When MnRhAs$_{2}$ (space group P-3m1) is calculated with r2SCAN, the atomic volume is 17 Å3/atom. When Fr$_{2}$FeCl$_{6}$ (space group Fm-3m) is calculated with r2SCAN+U+rVV10, the atomic volume is 30 Å3/atom. When Fr$_{2}$CrCl$_{5}$·4H$_{2}$O (space group C2/c) is calculated with r2SCAN+U, the atomic volume is 19 Å3/atom. When UPo$_{3}$ (space group P2$_{1}$/m) is calculated with r2SCAN+rVV10, the atomic volume is 36 Å3/atom. We ran r2SCAN+rVV10 on PbHgCl$_{4}$ (space group C2/c) and found that its atomic volume is 27 Å3/atom. When Y4Cu3O4S4 (space group I-42m) is calculated with r2SCAN, the atomic volume is 16 Å3/atom. When La$_{3}$RuI$_{3}$ (space group P2$_{1}$/m) is calculated with r2SCAN+rVV10, the atomic volume is 36 Å3/atom. Experiment gives La3RuI3 (P21/m) a volume of 36.19 Å³/atom (293 K, diffraction). We ran r2SCAN on ThMn12-type YCo$_{12}$ and found that its atomic volume is 12 Å3/atom. We ran r2SCAN on TmMgSn (space group I4/mmm) and found that its atomic volume is 25 Å3/atom. We ran r2SCAN on La4Ni2In5 (space group P2/m) and found that its atomic volume is 26 Å3/atom. We ran r2SCAN on BaRhNbO$_{6}$ (space group C2) and found that its atomic volume is 15 Å3/atom. When Ba$_{6}$Bi$_{2}$PN (space group P2$_{1}$/c) is calculated with r2SCAN+rVV10, the atomic volume is 38 Å3/atom. When IrSbBr$_{6}$ (space group C2) is calculated with r2SCAN+rVV10, the atomic volume is 30 Å3/atom. We ran r2SCAN on AgPdInO4 (space group Imma) and found that its atomic volume is 13 Å3/atom. We ran r2SCAN+rVV10 on Rb$_{2}$La$_{2}$CeS$_{6}$ (space group C2/m) and found that its atomic volume is 32 Å3/atom. When NiPdZnGa (space group P4mm) is calculated with r2SCAN, the atomic volume is 13 Å3/atom. We ran r2SCAN on VNiZn$_{2}$ (space group P4mm) and found that its atomic volume is 13 Å3/atom. When Ba$_{3}$InAl$_{2}$O$_{8}$ (space group C2/m) is calculated with r2SCAN, the atomic volume is 15 Å3/atom. We ran r2SCAN on LiInSnF₆ (space group P-31c) and found that its atomic volume is 14 Å3/atom. We ran r2SCAN on ScMg$_{2}$ (space group P6/mmm) and found that its atomic volume is 23 Å3/atom. We ran r2SCAN+rVV10 on BaAg$_{8}$Te$_{6}$ (space group R-3) and found that its atomic volume is 28 Å3/atom. We ran r2SCAN on MoPd2Au (space group P4/mmm) and found that its atomic volume is 16 Å3/atom. We ran r2SCAN+rVV10 on Fr$_{2}$NaPuCl$_{6}$ (space group Fm-3m) and found that its atomic volume is 32 Å3/atom. When Au$_{4}$ZnSn (space group P2/m) is calculated with r2SCAN, the atomic volume is 18 Å3/atom. When KPbCoBr$_{5}$ (space group C2/c) is calculated with r2SCAN+U+rVV10, the atomic volume is 35 Å3/atom. We ran r2SCAN+rVV10 on Rb$_{2}$In$_{3}$Br$_{8}$ (space group C2/m) and found that its atomic volume is 34 Å3/atom. We ran r2SCAN+U+rVV10 on Rb$_{2}$InCrI$_{6}$ (space group I4/m) and found that its atomic volume is 39 Å3/atom. When K$_{6}$CuSi$_{2}$O$_{8}$ (space group P-1) is calculated with r2SCAN, the atomic volume is 17 Å3/atom. When Ti$_{3}$P$_{2}$S$_{8}$ (space group P-3m1) is calculated with r2SCAN+rVV10, the atomic volume is 23 Å3/atom. When TcCl$_{4}$ (space group Pbca) is calculated with r2SCAN+rVV10, the atomic volume is 24 Å3/atom. Measurements on TcCl4 (Pbca) find a volume of 24.14 Å³/atom (100 K, diffraction). We ran r2SCAN on Nb4SnC2Sb (space group P-6m2) and found that its atomic volume is 16 Å3/atom. We ran r2SCAN on Au8Ga2Sn (space group C2/m) and found that its atomic volume is 19 Å3/atom.